[r2SCAN] hexagonal La2BeSb2Te (P-6m2, No. 187): conduction-band effective mass = 0.58 m₀
[PBE] Li2AgP (P63/mmc), at 4.5 GPa: computed band gap = 0.00 eV
[PBE] WC-type niobium(III) nitride: average volume per atom = 10.9 Å3/atom; vs experiment: volume 10.44 Å³/atom (diffraction)
[HSE06@PBE] monoclinic GeSi3O8 (C2/m, No. 12), +2% biaxial strain in the (010) plane: computed direct band gap = 5.816 eV
[LDA] orthorhombic SnTiPbSrO6 (Pmm2, No. 25): average volume per atom = 12.5 Å3/atom
[PBE+U] trigonal CrDyTeO6 (P-31c, No. 163): formation energy per atom = -2.55 eV per atom
[PBE+U] triclinic IrNiLiO4 (P1, No. 1): average volume per atom = 10.9 Å3/atom
[SevenNet-l3i5 (machine-learned potential)] orthorhombic Zr2HfBa3O9 (Cmmm, No. 65): G_Hill = 91.47 GPa, Hill-averaged Young's modulus = 228.4 GPa, Poisson's ratio (Voigt–Reuss–Hill average) = 0.249, longitudinal wave speed cL in a polycrystal = 6.404 km s⁻¹, polycrystalline transverse sound velocity = 3.704 km s⁻¹, elastic-constant Debye temperature TD = 493.9 K
[HSE06@PBE] wurtzite aluminium antimonide, +0.75% biaxial strain in the (0001) plane: computed direct band gap = 1.534 eV; vs experiment: unstrained AlSb (F-43m): smallest direct gap 2.22 eV (300 K)
[optB88-vdW] trigonal Zr7VN8 (P-3m1, No. 164), on the lattice of VMo7N8: magnetic moment per atom = 0.08 μB per atom
[PBEsol] orthorhombic Zn2LiK3S4 (Imm2, No. 44), at 5 GPa: length of lattice vector a = 3.857 Å, b-axis lattice constant = 8.640 Å, c-axis lattice parameter = 12.13 Å, ρ_calc = 3.150 g/cm3, average nearest-neighbor distance = 2.483 Å, average first-shell bond length around the K site = 3.212 Å
[MS2] SnSSe, sheet, +1.5% uniaxial strain in its plane, at right angles to a shortest lattice vector: reciprocal of the direction-averaged inverse hole effective mass = 0.399 m₀
[PBEsol] tetragonal Pd3Pt3La2 (P-4m2, No. 115), +1% biaxial strain in the (100) plane (remark: doubtful): DOS near EF (about ±0.2 eV) = 0.540 states/eV per atom
[PBEsol] monoclinic NiZrGe2Si2 (C2, No. 5): ρ_calc = 6.309 g/cm3, average nearest-neighbor distance = 2.615 Å, length of lattice vector a = 4.926 Å, b-axis lattice constant = 8.364 Å, c-axis lattice parameter = 5.079 Å, conventional-cell β = 117.9 °
[PET-OMAD-S (machine-learned potential)] WMoB4 (R-3m), +0.75% biaxial strain in the (10-10) plane: E_strain = 2.016 meV per atom, average in-plane stress (tensile positive) = 4.809 GPa
[LDA] orthorhombic PdRuFe2 (Pmmm, No. 47): DOS near EF (about ±0.2 eV) = 1.206 states/eV per atom, mean carrier speed at the Fermi energy = 2.655 10⁵ m/s, spin polarisation in the vicinity of the Fermi level = 8.56 %, largest local magnetic moment (spin contribution) = 1.955 Bohr magnetons